First-principles data

Calculations on Pt3V [P2_1/m] with MACE-MPA-0 (machine-learned potential) yield a cell volume per atom of 14.9 Å^3/atom. Experiment gives Pt3V (Pm-3m) a volume of 14.49 Å³/atom (diffraction).

Calculations on SrPb2F6 [Immm] with hybrid DFT (HSE06) yield a cell volume per atom of 17.2 Å^3/atom.

With PET-OMat-S (machine-learned potential), we obtain for LaPtGeN [P4/nmm] a cell volume per atom of 17.8 Å^3/atom.

Calculations on MnCo3 [R-3m] with MACE-MPA-0 (machine-learned potential) yield a cell volume per atom of 11.2 Å^3/atom.

Calculations on CdNi4Y [F-43m] with DFT-PBEsol yield a cell volume per atom of 13.9 Å^3/atom.

With MACE-MPA-0 (machine-learned potential), we obtain for NbTiGe [P-62m] a cell volume per atom of 16.3 Å^3/atom.

With HSE06+D3, we obtain for Bi2SSeCl2 [Cm] a cell volume per atom of 29.6 Å^3/atom.

Calculations on HgAg2GeO2Te2 [C2] with hybrid DFT (HSE06) yield a cell volume per atom of 21.9 Å^3/atom.

Calculations on Ni6CoFe [Fm-3m] with r²SCAN+rVV10 yield a cell volume per atom of 10.6 Å^3/atom.

With HSE06+D3, we obtain for HfS2 [R-3m] a cell volume per atom of 23.2 Å^3/atom.

Calculations on Y3Li [P6_3/mmc] with DFT (r2SCAN) yield a cell volume per atom of 30.3 Å^3/atom.

Calculations on CuCa4Se5 [Immm] with PET-MAD-S 1.6 (machine-learned potential) yield a cell volume per atom of 24.5 Å^3/atom.

Calculations on Al2Ag2S3O [C2] with MACE-MPA-0 (machine-learned potential) yield a cell volume per atom of 21.0 Å^3/atom.

Calculations on GaBP2 [Cmmm] with PET-MAD-S 1.6 (machine-learned potential) yield a cell volume per atom of 16.5 Å^3/atom.

Calculations on Ag4Pt [I4/m] with PET-OMat-S (machine-learned potential) yield a cell volume per atom of 17.2 Å^3/atom.

With DFT (LDA), we obtain for BeSe [P-3m1] a cell volume per atom of 17.5 Å^3/atom.